Computed values

Crystal	Symmetry	System	Theory	Result	expt.
Cd3SSeTe	Cm	-	GGA-PBE	lattice parameter along the a axis 22.99 Å; cell parameter along the b axis 4.416 Å; c 7.653 Å; crystal density 5.219 g/cc; average nearest-neighbor distance 2.648 Å; interaxial angle β in the conventional cell 109.4 °	-
AgNiPCl	R3m	-	GGA-PBEsol	lattice parameter along the a axis 3.199 Å; c 22.11 Å; crystal density 5.924 g/cc; average nearest-neighbor distance 2.325 Å	-
Pt$_2$CuAl	No. 123	+1.5% strain applied along the [110] axis	DFT-LDA	lattice parameter along the a axis 3.940 Å; c 3.434 Å; crystal density 14.97 g/cc; average nearest-neighbor distance 2.613 Å; shortest bond length from Al to its first coordination sphere 2.613 Å; distance from aluminum to the furthest atom in its first coordination sphere 2.807 Å	-
MnNbPSb	No. 156	P = 2 GPa	GGA-PBEsol	lattice parameter along the a axis 3.320 Å; c 6.751 Å; crystal density 7.746 g/cc; average nearest-neighbor distance 2.427 Å; mean bond length between the Nb site and its 3 nearest neighbours 2.499 Å	-
Zr$_3$Ti$_4$N$_7$	No. 12	-	GGA-PBEsol	lattice parameter along the a axis 10.25 Å; cell parameter along the b axis 3.088 Å; c 9.285 Å; crystal density 6.398 g/cc; average nearest-neighbor distance 2.137 Å; interaxial angle β in the conventional cell 95.78 °	-
Al2PSb	P3m1	-	GGA-PBEsol	lattice parameter along the a axis 4.095 Å; c 6.772 Å; crystal density 3.490 g/cc; average nearest-neighbor distance 2.452 Å; shortest bond length from Sb to its first coordination sphere 2.591 Å; distance from antimony to the furthest atom in its first coordination sphere 2.663 Å	-
In$_5$Ga$_3$O$_{12}$	No. 1	-	GGA-PBE	lattice parameter along the a axis 5.373 Å; cell parameter along the b axis 5.486 Å; c 7.862 Å; crystal density 6.989 g/cc; average nearest-neighbor distance 2.040 Å; shortest bond length from In to its first coordination sphere 2.137 Å	-
SrHfZn$_2$	No. 123	-2% strain applied along the [001] axis	GGA-PBE	lattice parameter along the a axis 3.505 Å; c 7.302 Å; crystal density 7.347 g/cc; average nearest-neighbor distance 2.979 Å; shortest bond length from Zn to its first coordination sphere 2.864 Å; distance from zinc to the furthest atom in its first coordination sphere 2.873 Å	-
YV$_3$ZnO$_8$	No. 9	-	PBE+U	lattice parameter along the a axis 6.010 Å; cell parameter along the b axis 10.47 Å; c 10.04 Å; interaxial angle β in the conventional cell 90.50 °	-
WMo2	P-3m1	+1.2% uniaxial strain along [0001]	GGA-PBEsol	lattice parameter along the a axis 4.420 Å; c 2.753 Å; crystal density 13.40 g/cc; average nearest-neighbor distance 2.710 Å; shortest bond length from W to its first coordination sphere 2.713 Å; distance from tungsten to the furthest atom in its first coordination sphere 2.753 Å	-
Sc$_5$GaN$_6$	No. 123	biaxially strained by -1% in the (001) plane	GGA-PBEsol	lattice parameter along the a axis 3.115 Å; c 13.36 Å; crystal density 4.849 g/cc; average nearest-neighbor distance 2.184 Å; shortest bond length from N to its first coordination sphere 2.159 Å; distance from nitrogen to the furthest atom in its first coordination sphere 2.271 Å	-
Cs$_2$NaCoF$_6$	No. 166	-	GGA-PBEsol	lattice parameter along the a axis 6.215 Å; c 30.14 Å; crystal density 4.562 g/cc; average nearest-neighbor distance 2.199 Å; shortest bond length from F to its first coordination sphere 1.929 Å; distance from fluorine to the furthest atom in its first coordination sphere 1.935 Å	a = 6.23, c = 30.32 Å (powder, X-ray diffraction)
Zn2GeSiN4	Pc	-	GGA-PBE	lattice parameter along the a axis 5.159 Å; cell parameter along the b axis 6.404 Å; c 5.388 Å; crystal density 5.365 g/cc; average nearest-neighbor distance 1.860 Å; interaxial angle β in the conventional cell 90.01 °	-
MgZn3O4	P3m1	+1.5% uniaxial strain along [0001]	GGA-PBEsol	lattice parameter along the a axis 3.236 Å; c 10.52 Å; crystal density 4.951 g/cc; average nearest-neighbor distance 1.976 Å; shortest bond length from O to its first coordination sphere 1.964 Å; distance from oxygen to the furthest atom in its first coordination sphere 1.991 Å	-
layered LiNbO$_2$	-	biaxially strained by -0.5% in the (0001) plane	GGA-PBE	lattice parameter along the a axis 2.905 Å; c 10.54 Å; crystal density 5.687 g/cc; average nearest-neighbor distance 2.128 Å; shortest bond length from O to its first coordination sphere 2.123 Å; distance from oxygen to the furthest atom in its first coordination sphere 2.142 Å	unstrained LiNbO2 (P63/mmc): a = 2.921, c = 10.459 Å (diffraction)
Sr$_6$Ru$_2$ZnO$_{12}$	No. 12	-	GGA-PBEsol	lattice parameter along the a axis 16.43 Å; cell parameter along the b axis 5.474 Å; c 6.883 Å; crystal density 5.761 g/cc; average nearest-neighbor distance 2.095 Å; interaxial angle β in the conventional cell 113.4 °	-